C5H8Se3 (space group C2/c, no. 15); HSE06+D3; atomic volume 13.5 Å³ per atom
V6W intermetallic (space group R-3, no. 148); r2SCAN; atomic volume 13.7 Å³ per atom
ordered SnS0.25Se0.25Te0.5 (space group Cmmm, no. 65); r2SCAN; atomic volume 29.3 Å³ per atom
Ca2MoO4 (calcium molybdenum oxide) (space group Cmce, no. 64), at p = 8 GPa; PBEsol; atomic volume 12.0 Å³ per atom
As3 Ga2 In4 P3 (space group P3m1, no. 156); GAM; atomic volume 26.6 Å³ per atom
CrGa intermetallic (space group Pm-3m, no. 221), under uniaxial strain of -1.6% in the [111] direction; MACE-MPA-0 (machine-learned potential); atomic volume 14.4 Å³ per atom; vs experiment: unstrained CrGa (R-3m): volume 13.78 Å³/atom (diffraction)
NbIr3 intermetallic (space group P63/mmc, no. 194); rVV10; atomic volume 15.7 Å³ per atom; vs experiment: NbIr3 (Pm-3m): volume 14.72 Å³/atom (diffraction)
Cu2ZnSnS4 (copper zinc tin sulfide) (space group Pmc21, no. 26); PBEsol; atomic volume 19.6 Å³ per atom; vs experiment: Cu2ZnSnS4 (I-4): volume 20.02 Å³/atom (293 K, diffraction)
YWO4 (yttrium tungsten oxide) (space group I41/a, no. 88); PBEsol; atomic volume 12.2 Å³ per atom
CaMn2Bi2 intermetallic (space group P-3m1, no. 164); PBEsol (remark: not the ground state; doubtful); atomic volume 26.5 Å³ per atom
CaPtGa6 intermetallic (space group P4/mmm, no. 123); PBEsol; atomic volume 18.8 Å³ per atom
C5 Fe1 O5 (space group C2/c, no. 15), ε_biax = -2% in the (001) plane; rVV10; atomic volume 14.8 Å³ per atom; vs experiment: unstrained C5 Fe1 O5 (C2/c): volume 16.01 Å³/atom (diffraction)
cubic Laves phase Au2Pb, ε_biax = -1% in the (001) plane; PBEsol; atomic volume 20.8 Å³ per atom; vs experiment: unstrained Au2Pb (Fd-3m): volume 20.75 Å³/atom (diffraction)
C1 N1 Nb1 W1 (space group P3m1, no. 156); r2SCAN; atomic volume 10.8 Å³ per atom
Cu3Ta13 intermetallic (space group Amm2, no. 38); PBEsol; atomic volume 16.7 Å³ per atom
CaCoSb2 (calcium cobalt antimonide) (space group P4/nmm, no. 129), at p = 2 GPa; MACE-MPA-0 (machine-learned potential); atomic volume 22.8 Å³ per atom
ε-Fe2N-type W2C, under uniaxial strain of +1.6% in the [0001] direction; PBEsol; atomic volume 12.4 Å³ per atom
SrMgZnSi2 (strontium magnesium zinc silicide) (space group P42/mmc, no. 131); PET-OMat-S (machine-learned potential); atomic volume 21.0 Å³ per atom
La2 Lu1 Mg3 N3 O3 (space group C2/m, no. 12); r2SCAN; atomic volume 14.3 Å³ per atom
MgCdZn4Se6 (magnesium cadmium zinc selenide) (space group P3m1, no. 156); WC; atomic volume 24.5 Å³ per atom
Sr4RhAg3 intermetallic (space group R-3m, no. 166); LDA; atomic volume 24.6 Å³ per atom
2H-BaNiO3 (space group P63/mmc, no. 194); MACE-MPA-0 (machine-learned potential); atomic volume 13.7 Å³ per atom; vs experiment: volume 13.20 Å³/atom (diffraction)
NaCl-type GaN, ε_biax = +1.5% in the (110) plane; HSE06; atomic volume 9.5 Å³ per atom; vs experiment: unstrained GaN (P63mc): volume 11.52 Å³/atom (diffraction)
ordered MnSe0.5Te0.5 (space group P3m1, no. 156); LDA (remark: not the ground state); atomic volume 26.7 Å³ per atom